First-principles data

Within TPSSh, monoclinic CsRbAg6Te4 (C2/m) (+1.6% uniaxial strain parallel to [001]) is found to have a theoretical minimum direct band gap of 2.949 eV. Within OFR2, 1T-tantalum disulphide (P-3m1) (-2% uniaxial strain parallel to [11-20]) is found to have a DOS within ~0.2 eV of EF of 0.498 states/eV per atom and an average Fermi velocity of 5.307 10⁵ m/s. Within PBEsol+DMFT, tetragonal Pd5Al (P4/mmm) is found to have a largest paramagnetic-state d-shell local moment at long times of 0.102 μ_B, a largest unscreened (instantaneous) d-shell local moment of 0.689 μ_B and a mass enhancement factor of 1.158. trigonal FeMnCo2Pd8 (P-31m) was studied in HSE06 hybrid DFT, where its DOS within ~0.4 eV of EF equals 0.458 states/eV per atom, its spin polarisation near the Fermi level equals -45.15 % and its largest local spin magnetic moment μ_spin equals 4.303 μ_B. monoclinic Cd3Sn3Se5Te (C2/m) was studied in r2SCAN meta-GGA, where its density equals 6.502 g/cm3, its avg. NN distance rNN equals 2.897 Å, its unit-cell parameter a equals 13.27 Å, its b-axis lattice constant equals 5.901 Å, its lattice constant c equals 8.385 Å and its β (conventional cell) equals 108.9 deg. Within MS2, tetragonal Na2ZnSiSe4 (I-4) (4 GPa) is found to have a harmonic mean of the directional hole effective masses of 0.543 m₀. monoclinic SnPtS2Se2 (Pm) (lattice parameters set to TiPtS2Se2 values) was studied in rev-vdW-DF2, where its harmonic mean of the directional hole effective masses equals 0.454 m₀. Within revTPSS, monoclinic Cs2LaYO4 (P2/m) is found to have an E_f of -2.62 eV atom⁻¹. Within HSE06 hybrid DFT, bcc yttrium (2 GPa) is found to have an atomic volume of 32.7 Å3/atom. Experimentally, Y (P63/mmc) at ambient pressure has a volume of 33.79 Å³/atom (diffraction). Within r2SCAN meta-GGA, Hf3TiN2 (Amm2) (+1% biaxial strain in the (001) plane) is found to have a DOS within ~0.2 eV of EF of 0.427 states/eV per atom and a mean in-plane stress σ∥ (positive = tensile) of 4.477 GPa. triclinic ScGaNb2O8 (P-1) (+1.5% (010) biaxial strain) was studied in DFT (PBEsol), where its strain energy Es equals 4.733 meV/atom and its mean in-plane stress σ∥ (positive = tensile) equals 4.843 GPa. Within DFT-LDA, tetragonal CuIn3P2Te2 (P-4m2) is found to have an atomic volume of 27.0 Å3/atom. tetragonal Ti5Pt4Au (P4/mmm) was studied in PET-OMat-S (machine-learned potential), where its E_f equals -0.80 eV atom⁻¹. Within HSE06 hybrid DFT, monoclinic WMo3S7Te (Pm) (remark: doubtful: it includes the strain energy of another functional's geometry) is found to have an E_f of -0.81 eV atom⁻¹. tetragonal Zr2PdCu (P4/mmm) (ε = +2% along [110], all other strain components zero) was studied in BEEF-vdW, where its DOS within ~0.2 eV of EF equals 1.175 states/eV per atom, its average Fermi velocity equals 3.126 10⁵ m/s, its strain energy Es equals 3.711 meV/atom and its σ_uniaxial (tensile > 0) equals 3.330 GPa. trigonal La2SiBr2 (P-3m1) was studied in r²SCAN+D3(BJ), where its shear modulus (VRH average) equals 14.72 GPa, its polycrystalline Young's modulus (Hill) equals 37.07 GPa, its C11 equals 67.26 GPa, its C12 equals 21.87 GPa and its C13 equals 14.26 GPa.